tetragonal lanthanum nickel phosphide LaNi$_2$P$_2$ (I4/mmm, tetragonal), neutral P vacancy ($\mathrm{V_{P}}$), 25-atom host supercell
functional: rSCAN
DOS within ~0.4 eV of E$_F$: 0.495 states/eV per atom

triclinic Ge1 Si11 (P1, triclinic), Si-site B ($\mathrm{B_{Si}}$) (site 4 of 6), 1 in every 33 substituted
functional: PBE
lattice constant a: 5.434 Å
cell length b: 6.671 Å
c: 7.715 Å
doped-site bond distance d$_{avg}$, averaged over the 4 nearest neighbours: 2.077 Å
relative change in mean atomic volume: -2.616 %

hexagonal ordered Hf$_{0.5}$Ti$_{0.5}$N (P$\bar{6}$m2, hexagonal), neutral H at an interstitial site ($\mathrm{H_{i}}$), 36-atom host supercell
functional: PBEsol
DOS within ~0.4 eV of E$_F$: 0.264 states/eV per atom

trigonal Ti-W compound TiW$_2$ (P$\bar{3}$m1, trigonal), (11$\bar{2}$0) surface, film 8.9 angstroms in thickness
functional: PBEsol
work function φ: 4.70 eV

triclinic Al4 Ga2 In1 O12 Sc1 (P1, triclinic)
functional: PBE
remark: doubtful: it includes the strain energy of another functional's geometry
ΔE$_{mix}$ vs. Cm InGaAl$_2$O$_6$ and Cm ScGaAl$_2$O$_6$: 2.880 meV per atom

tetragonal tin antimonide SnSb (P4/mmm, tetragonal)
functional: PBEsol
remark: doubtful
Fermi velocity averaged over the Fermi surface: 11.71 10⁵ m/s

orthorhombic calcium iodide CaI$_2$ (Pnnm, orthorhombic), neutral H at an interstitial site ($\mathrm{H_{i}}$), 24-atom host supercell
functional: PBEsol
remark: doubtful
calculated widest band gap in the vicinity of the Fermi level: 1.640 eV
experiment: undoped CaI2 (P-3m1): band gap 6.0 eV

titanium silicide TiSi, (010)-oriented slab, with a thickness of about 9 Å
functional: r²SCAN
work function φ: 3.96 eV

tetragonal Ti-Ni-Au-Zn compound TiNi$_2$AuZn$_2$ (P4mm, tetragonal), (110) surface, film 6.3 angstroms in thickness
functional: r²SCAN+rVV10
work function φ: 4.65 eV

cubic Nb-Cu compound NbCu$_2$ (Fd$\bar{3}$m, cubic), neutral antisite Nb on the Cu sublattice ($\mathrm{Nb_{Cu}}$), 24-atom cell, Cu-rich growth conditions
functional: PET-MAD-S 1.6 (machine-learned potential)
ΔE$_f$: -0.16 eV

cubic Ni-Cu-Al compound NiCuAl (F$\bar{4}$3m, cubic), (110) surface, film 3.9 angstroms in thickness
functional: LDA
work function φ: 4.69 eV

MoRe3S4Te4 (R3m), neutral Mo-on-Te antisite (next to 3 Re), 24-atom cell
functional: PW91
DOS within ~0.4 eV of E$_F$: 0.297 states/eV per atom

Sb5 Sc3 Te12, 2D form
functional: r²SCAN+rVV10
remark: doubtful: it includes the strain energy of another functional's geometry
mixing energy relative to isostructural Sc$_2$Te$_3$ and Sb$_2$Te$_3$ sheets: -7.238 meV per atom

orthorhombic tridymite (SiO2) (C2221)
functional: AM05
calculated smallest valence-to-conduction band gap at the same k-point: 5.702 eV
experiment: SiO2 (P42/mnm): optical gap 8.75 eV (single crystal, 290 K, optical absorption threshold)

trigonal Al1 As2 Ga2 Sb1 (P3m1, trigonal)
functional: PBE
remark: doubtful
C44: 31.28 GPa
Poisson's ratio ν$_H$ in the Hill approximation: 0.274
empirical-model Hv: 4.587 GPa
isotropic aggregate V$_P$: 4.562 km/s
v$_t$ (polycrystal): 2.544 km/s
Debye temperature from elastic constants: 285.3 K

cobalt chloride CoCl$_2$, neutral antisite Co on the Cl sublattice ($\mathrm{Co_{Cl}}$) in a sheet, 36-atom cell, Cl-rich growth conditions
functional: PW91
remark: doubtful: it includes the strain energy of another functional's geometry
ΔE$_f$: 6.07 eV